Calculated properties

r2SCAN run on nickel tungsten oxide (NiWO4) in P2/c, uniaxial [010] strain of +4.5% finished: magnetic moment = 0.33 μB per atom
PBEsol run on Cu-Mg-Sn compound Cu4MgSn in C2/m finished: V/N = 14.2 Å³ per atom
r2SCAN run on CoB in Pnma, +1.5% biaxial strain in the (100) plane, other dimensions held finished: mean density of states in a window of roughly ±0.2 eV centred on EF = 0.182 states/eV per atom, energy difference ΔE with respect to the unstrained lattice = 7.827 meV per atom, average in-plane stress (tensile positive) = 10.92 GPa
PET-OMat-S (machine-learned potential) run on manganese cobalt lead silicide (Mn4Co2PbSi) in P-4m2 (remark: doubtful: it relaxed to a cell whose proportions differ from the given one's by over 8%) finished: GH = 56.43 GPa, E_VRH = 139.3 GPa, elastic stiffness constant C11 = 194.0 GPa, elastic stiffness constant C12 = 22.91 GPa, elastic stiffness constant C13 = 74.77 GPa, elastic stiffness constant C33 = 86.42 GPa
PBEsol run on Ba-Pd-Ga compound Ba2PdGa3 in Fmmm finished: formation enthalpy = -0.51 eV per atom
LDA run on Sn2C11Si in R3m (remark: doubtful) finished: mean density of states in a window of roughly ±0.4 eV centred on EF = 0.071 states/eV per atom
PBEsol run on Ag3NbSe2Te2 in Fmm2 (remark: doubtful: the gap is so narrow that the bands may be crossed or inverted) finished: computed energy band gap = 0.06 eV
PET-MAD-S 1.6 (machine-learned potential) run on ordered Cd0.25Hg0.5Zn0.25Te in R3m finished: elastic stiffness constant C44 = 11.59 GPa, polycrystalline Poisson's ratio ν (Hill average) = 0.346, polycrystalline longitudinal elastic wave velocity vl = 2.965 km s⁻¹, shear sound speed (polycrystalline) = 1.438 km s⁻¹, ΘD (elastic) = 149.0 K
HSE06+D3 run on C3H3BrO2 in Cmc2_1 finished: computed lowest direct bandgap = 4.217 eV, median photon energy hν for optical transitions = 10.48 eV
HSE06 run on InAsS4 in I-4 finished: computed energy band gap = 3.17 eV
PET-OMat-S (machine-learned potential) run on chromium telluride (Cr3Te4) in R-3 finished: V/N = 22.9 Å³ per atom
SevenNet-0 (machine-learned potential) run on IrAlF6 in R-3 (remark: without LO-TO splitting) finished: highest Γ-point phonon frequency = 605 cm-1
HSE06 run on Sc2SbSe in R-3m, -2.4% biaxial strain in the (11-20) plane finished: V/N = 21.9 Å³ per atom
r2SCAN+D3(BJ) run on C10H12P2O4 in P-1 finished: distance from phosphorus to the furthest atom in its first coordination sphere = 1.414 angstrom
PET-OMat-S (machine-learned potential) run on Mn3Co4Ge in Cmmm finished: V/N = 11.7 Å³ per atom
PBEsol run on B2 PdAl, (001) in-plane biaxial strain of -0.8% (remark: doubtful: the k-mesh, or the interpolation on it, may be too coarse) finished: V/N = 14.1 Å³ per atom
r2SCAN run on GdH3 in P63/mmc, +1% biaxial strain in the (0001) plane finished: V/N = 10.2 Å³ per atom; vs expt.: unstrained GdH3 (P-3c1): volume 10.13 Å³/atom (diffraction)
r2SCAN run on indium gallium magnesium oxide (InGaMgO4) in R3m, (0001) in-plane biaxial strain of +1.6% (remark: doubtful) finished: harmonic mean of the directional hole effective masses = 2.624 m0
SCAN run on titanium tantalum magnesium carbide (Ti3TaMg2C2) in P3m1 finished: mean density of states in a window of roughly ±0.2 eV centred on EF = 0.712 states/eV per atom
SG4 run on ordered Cd0.4Hg0.6Se in I-4m2 (remark: doubtful: it includes the strain energy of another functional's geometry) finished: formation enthalpy = -0.32 eV per atom
PET-OMat-S (machine-learned potential) run on Mn-Mg-Ga compound Mn2Mg5Ga in Pbam finished: lowest zone-center optical phonon frequency (negative if imaginary) = 46.10 cm-1
CHGNet 0.3.0 (machine-learned potential) run on Sr2La2ZnW2O12 in R-3 finished: V/N = 13.5 Å³ per atom
PBEsol run on NbMo in Pm-3m finished: crystal density = 9.618 g/cm^3, mean nearest-neighbour distance = 2.767 angstrom, a = 3.195 angstrom, average nearest-neighbor distance at the 8-coordinate Nb site = 2.767 angstrom
PBEsol run on yttrium manganese gallium boride (Y2Mn2Ga2B) in C2/m finished: mean density of states in a window of roughly ±0.2 eV centred on EF = 0.603 states/eV per atom